DFT results

formula & symmetry & case & method & remark & result & experiment \\
\hline
Ni$_{3}$S & Cmcm, #63 & - & HSE06 & doubtful: it relaxed to a cell whose proportions differ from the given one's by over 8% & computed band gap 0.00 eV & - \\
HfPtAu$_{2}$ & P4/mmm, #123 & - & BEEF-vdW & - & lowest zone-centre optic mode frequency (negative when imaginary) 30.34 cm^-1 & - \\
NaTbO2 & I41/amd & - & r2SCAN & without LO-TO splitting & highest optical phonon frequency at Γ 411 cm^-1 & - \\
NaLaTe2 & R3m & - & PBE0 & - & computed band gap 2.69 eV & - \\
Tl$_{2}$PdCl$_{3}$Br & Amm2, #38 & ε_[001] = -1.6%, uniaxial & MACE-MPA-0 (machine-learned potential) & - & strain energy E$_{s}$ 0.339 meV/atom; uniaxial normal stress (compression negative) -0.193 GPa & - \\
HfSiCSn & P3m1 & - & HSE06 & - & electronic density of states near the Fermi level (within about 0.2 eV) 0.475 states/eV per atom; average band velocity magnitude at E$_{F}$ 3.279 10⁵ m/s & - \\
Mo$_{2}$RuIr$_{5}$Al$_{4}$ & I4/mmm, #139 & - & PET-MAD-S 1.6 (machine-learned potential) & - & lowest zone-centre optic mode frequency (negative when imaginary) -106.6 cm^-1 & - \\
CdSbP & P3m1, #156 & - & rVV10 & - & E$_{form}$ 0.11 eV atom⁻¹ & - \\
RbGaBr$_{2}$Cl & P$\bar{1}$, #2 & - & LDA & doubtful: it includes the strain energy of another functional's geometry & E$_{form}$ -1.50 eV atom⁻¹ & - \\
PbCdSSe & P6$_{3}$mc, #186 & - & BEEF-vdW & - & m$_{h}$* (harmonic average over directions) 0.908 m_e & - \\
FeCo$_{2}$AlC & P4/mmm, #123 & - & HSE06 & doubtful: the run may have ended in a false, metastable or unconverged electronic or spin state & E$_{form}$ -0.01 eV atom⁻¹ & - \\
CsAuTe$_{3}$ & C2/c, #15 & - & PET-OMat-S (machine-learned potential) & - & Θ$_{D}$ (elastic) 99.52 K & - \\
CuTaO$_{3}$ & C2/m, #12 & - & HSE06 & - & frequency of the highest optical mode at Γ in the computed cell 948.9 cm^-1 & - \\
MnTeF & P3m1, #156 & lattice parameters set to MnSeF values & rVV10 & - & electronic density of states near the Fermi level (within about 0.2 eV) 0.359 states/eV per atom; average band velocity magnitude at E$_{F}$ 4.240 10⁵ m/s; electron spin polarization in an energy window around E$_{F}$ 57.92 %; largest atomic spin magnetic moment 3.775 μB & - \\
In$_{2}$SiBi$_{2}$ & C2/m, #12 & - & PET-OMat-S (machine-learned potential) & - & atomic volume 29.4 Å3/atom & - \\
K$_{2}$PdS$_{2}$ & Cmc2$_{1}$, #36 & - & DD-RSH-CAM & - & computed lowest direct band-gap energy E$_{dir}$ 3.624 eV & - \\
InGa$_{2}$As$_{3}$ & C222, #21 & - & GFN1-xTB (tight binding) & - & atomic volume 24.4 Å3/atom & - \\
NiPdAg$_{2}$O$_{4}$ & P2/m, #10 & - & PBEsol & - & atomic volume 12.4 Å3/atom & - \\
I & P2/c & -2% biaxial strain in the (001) plane & rVV10 & - & atomic volume 41.7 Å3/atom & unstrained I (Cmce): volume = 42.63 Å³/atom (diffraction) \\
Ru$_{4}$RhAl$_{5}$ & P4/mmm, #123 & - & r2SCAN & - & E$_{form}$ -0.82 eV atom⁻¹ & - \\
MgVAsO$_{2}$F$_{8}$ & Cm, #8 & - & r2SCAN+D3(BJ) & - & E$_{form}$ -2.65 eV atom⁻¹ & - \\
rock-salt SrO & Fm-3m & -1.6% uniaxial strain along [111] & M05 & - & computed lowest direct band-gap energy E$_{dir}$ 6.137 eV & unstrained SrO (NaCl type, Fm-3m): smallest direct gap = 5.79 eV (single crystal, 2 K, direct gap at X point) \\
Sc$_{5}$In & P$\bar{6}$2m, #189 & - & PET-OMat-S (machine-learned potential) & - & lowest zone-centre optic mode frequency (negative when imaginary) 99.36 cm^-1 & - \\
Mg$_{3}$Hg$_{3}$Se$_{2}$S$_{4}$ & Cm, #8 & lattice parameters set to Cd$_{3}$Hg$_{3}$Se$_{2}$S$_{4}$ values & r2SCAN & - & lowest zone-centre optic mode frequency (negative when imaginary) 26.15 cm^-1 & - \\